{"formula": "Mg1 Mo2 O5", "sg": "Cmcm, No. 63", "xc": "r²SCAN+U", "RMS atomic displacement (Mg, a axis, 298 K) [angstrom]": 0.080, "root mean square displacement (RMSD) of Mg along the crystallographic b axis at 298 K [angstrom]": 0.076, "rms vibrational amplitude of magnesium in the c direction at 298 K [angstrom]": 0.076, "RMS atomic displacement (Mo, a axis, 298 K) [angstrom]": 0.058, "root mean square displacement (RMSD) of Mo along the crystallographic b axis at 298 K [angstrom]": 0.059, "rms vibrational amplitude of molybdenum in the c direction at 298 K [angstrom]": 0.062}
{"formula": "In2 Te3", "sg": "Imm2, No. 44", "xc": "r²SCAN+rVV10", "mean on-site interatomic force constant (IFC) for In [N/m]": 113, "mean on-site interatomic force constant (IFC) for Te [N/m]": 93}
{"formula": "Ca3 O7 Si2", "sg": "Ima2, No. 46", "xc": "r2SCAN", "static dielectric constant ε_0": 8}
{"formula": "Ca4GeP4", "sg": "P42/nmc", "xc": "HSE06 with spin–orbit coupling", "intrinsic carrier conc. (T = 600 K) [per cm³]": 3e+16, "intrinsic carrier conc. (T = 900 K) [per cm³]": 7.6e+17}
{"formula": "Ge1 Hf1 Te1", "sg": "P4/nmm, No. 129", "xc": "r²SCAN+rVV10", "⟨ω_ph⟩ [cm^-1]": 140, "first-moment Debye temperature [K]": 268, "widest gap in the phonon density of states [cm^-1]": 0, "phonon zero-point energy E_ZP [meV/atom]": 26.0, "constant-volume specific heat (Cv, 298 K) [J g⁻¹ K⁻¹]": 0.190}
{"formula": "H2 O8 Se2 Zn1", "sg": "P21/c, No. 14", "case": "mobile holes (h⁺)", "xc": "r²SCAN with spin–orbit coupling", "remark": "The holes are so heavy that they may hop rather than move in bands, which the calculation assumes", "Seebeck coefficient (1e+18 cm⁻³ doping, 300 K) [uV/K]": 762, "Seebeck coefficient (1e+19 cm⁻³ doping, 300 K) [uV/K]": 564, "Seebeck coefficient (1e+20 cm⁻³ doping, 300 K) [uV/K]": 367, "Seebeck coefficient (1e+21 cm⁻³ doping, 300 K) [uV/K]": 178}
{"formula": "Gd1 O6 Rh1 Sr3", "sg": "R-3c, No. 167", "xc": "r2SCAN", "remark": "without LO-TO splitting", "highest Γ-point phonon frequency [cm^-1]": 570}
{"formula": "ZnAs", "sg": "P-1", "case": "at 300 K", "xc": "r2SCAN", "remark": "metallic, and in good metals electrons carry most of the heat; the lattice part leaves out scattering by electrons, so may be too high", "κ_ph [W/(m·K)]": 4.4, "phonon thermal conductivity of the isotopically pure crystal [W/(m·K)]": 4.4, "lattice thermal conductivity at a grain size of 100 nm [W/(m·K)]": 3.0, "lattice thermal diffusivity [mm²/s]": 2.3, "volumetric heat capacity at constant volume [MJ/(m³ K)]": 1.89, "heat-capacity-weighted anharmonic linewidth (% of frequency)": 3.3, "experimental value": "ZnAs (Pbca): thermal conductivity = 2 W/(m K) (295 K, total conductivity measured at 2-400 K)"}
{"formula": "HfZrTiNi3PdAs4", "sg": "Pm", "case": "electrons", "xc": "r²SCAN with spin–orbit coupling", "remark": "The undoped crystal's own electrons and holes change the coefficient by 10 μV/K or more up to 10²¹ per cm³ at 300 K, up to 10²¹ at 600 K and up to 10²¹ at 900 K, and the second set's often at heavier doping and lower temperature too. Those values hang on the overlap, and on giving electrons and holes the same relaxation time. r2SCAN can close a real gap. HSE06 gives these bands no gap", "Seebeck coefficient (1e+18 cm⁻³ doping, 300 K) [uV/K]": -6, "Seebeck coefficient (1e+19 cm⁻³ doping, 300 K) [uV/K]": -7, "Seebeck coefficient (1e+20 cm⁻³ doping, 300 K) [uV/K]": -17, "Seebeck coefficient (1e+21 cm⁻³ doping, 300 K) [uV/K]": -70}
{"formula": "As1 Ga1 In1 P1", "sg": "R3m, No. 160", "case": "conduction-band electrons", "xc": "r²SCAN with spin–orbit coupling", "remark": "The undoped crystal's own electrons and holes change the coefficient by 10 μV/K or more up to 10¹⁸ per cm³ at 600 K and up to 10¹⁹ at 900 K, and the second set's often at heavier doping and lower temperature too. Those values hang on the gap, and on giving electrons and holes the same relaxation time. r2SCAN usually makes a gap too narrow. HSE06 gives these bands a gap of 0.61 eV", "Seebeck coefficient (1e+18 cm⁻³ doping, 600 K) [uV/K]": -231, "Seebeck coefficient (1e+19 cm⁻³ doping, 600 K) [uV/K]": -122, "Seebeck coefficient (1e+20 cm⁻³ doping, 600 K) [uV/K]": -73}
{"formula": "S2 Ta3", "sg": "Aem2, No. 39", "xc": "r²SCAN with spin–orbit coupling", "remark": "The undoped crystal's own electrons and holes change the coefficient by 10 μV/K or more up to 10²⁰ per cm³ at 300 K, up to 10²⁰ at 600 K and up to 10²¹ at 900 K, and the second set's often at heavier doping and lower temperature too. Those values hang on the overlap, and on giving electrons and holes the same relaxation time. r2SCAN can close a real gap. HSE06 gives these bands no gap", "undoped c-axis Seebeck coefficient at 300 K [uV/K]": 35, "undoped c-axis Seebeck coefficient at 600 K [uV/K]": 33, "undoped c-axis Seebeck coefficient at 900 K [uV/K]": 37}
{"formula": "Ca1 In1 Pd1", "sg": "Pnma, No. 62", "xc": "r2SCAN", "Ca-projected mean phonon frequency [cm^-1]": 154, "Pd-projected mean phonon frequency [cm^-1]": 100, "In-projected mean phonon frequency [cm^-1]": 108}